Simulation summary

## CaLa2CSn (P4/mmm)
BEEF-vdW results
calculated band gap: 0.0 eV

## ScAlN2 (P3m1), at 2.5 GPa
r²SCAN results
V/N: 12 Å³/atom

## Si5Ge (I-4m2)
r²SCAN results
ΔH_f: 0.0 eV/atom

## InCuS2 (P3m1)
HSE06 results
calculated minimum direct band gap: 1.765 eV
lab value: InCuS2 (I-42d): band gap 1.5 eV (optical absorption and thermoreflectance)

## B20 RuGe (P213), +1% uniaxial strain parallel to [110]
PBEsol results
remark: without LO-TO splitting
highest phonon wavenumber at q = 0 (without LO–TO splitting): 301 cm-1

## Hf5CN4 (I4/m), pressure: 6 GPa
PBEsol results
calculated band gap: 0.0 eV

## ZrSiC2 (P3m1)
GW (G0W0@r2SCAN) results
calculated minimum direct band gap: 1.268 eV

## AgPd (P-6m2)
PBEsol results
300 K lattice-scattering resistivity in the basal plane: 3.507 uOhm cm
phonon resistivity ρ_ph parallel to c at T = 300 K: 3.044 uOhm cm
electron-phonon coupling constant λ: 0.143
electronic mean free path ℓ at 300 K: 31.54 nm

## WTiP2 (P-3m1)
HSE06 results
remark: without LO-TO splitting
highest phonon wavenumber at q = 0 (without LO–TO splitting): 431 cm-1

## Sr3BaN4Cl2 (P1)
PET-OMAD-S (machine-learned potential) results
ΔH_f: -1.3 eV/atom

## Mn4Ce4Si3Ge (I4mm)
HSEsol results
V/N: 18 Å³/atom

## Ba2SrMg2Sb4 (C2/m)
PBEsol results
ΔH_f: -0.9 eV/atom

## GeSi3 (P3m1), pressure: 8 GPa
r²SCAN results
V/N: 19 Å³/atom

## RhCuTe4 (P2/m), -0.8% uniaxial strain along [100]
r2SCAN+D3(BJ) results
DOS near E_F (about ±0.2 eV): 0.344 states/eV per atom

## Ni4ZrHfB4 (Cmmm)
PBEsol results
remark: without LO-TO splitting
highest phonon wavenumber at q = 0 (without LO–TO splitting): 705 cm-1

## Zn2Al2Ba (I4/mmm)
HSE06 results
remark: without LO-TO splitting
highest phonon wavenumber at q = 0 (without LO–TO splitting): 215 cm-1